Calculated properties

At the PW91 level, willemite-II Si3N4 [I-43d] shows a volume of 9.8 Å³ per atom. In the lab, Si3N4 (P63/m) shows a volume of 10.39 Å³/atom (150 K, diffraction).